Simulation summary

tetragonal AlTh2 in I4/mcm / r2SCAN meta-GGA / ρ: 9.63 g/cc / E_compound − E_competing phases: -6 meV/atom / atomisation energy per atom: 5.41 eV per atom / density of states at the Fermi level: 0.97 per eV per atom [expt.: density = 9.63 g/cm³ (CuAl2 type (C16), calculated from measured cell, X-ray)]
AgHgAuI4 in I-4 / DD-r2SCANH with spin-orbit coupling / calculated band gap Eg: 1.92 eV
cubic CdHgLiMg in F-43m / r2SCAN meta-GGA / formation energy: -0.21 eV per atom
monoclinic CaFeLiSb2 in P2_1/c / r2SCAN meta-GGA / largest local moment: 3.31 μB / magnetization: 0.00 T / ferromagnetic stabilization energy relative to the lowest competing magnetic order: -242 meV per magnetic atom
hexagonal C3PdSr in P6/mmm / r2SCAN meta-GGA / ρ: 5.09 g/cc / E_compound − E_competing phases: -13 meV/atom / atomisation energy per atom: 6.02 eV per atom / density of states at the Fermi level: 0.34 per eV per atom
monoclinic BO3Sb in P2_1 / rev-vdW-DF2 / net magnetic moment μ: 0.00 Bohr magnetons per atom
orthorhombic Dy5S8Zr in Immm / DFT (PBEsol) (remark: 4f moments left out) / net magnetic moment μ: 0.00 Bohr magnetons per atom
rhombohedral AsF6K in R-3 / r2SCAN+rVV10 / volume per atom: 13.2 Å³/atom [expt.: volume = 14.17 Å³/atom (291 K, diffraction)]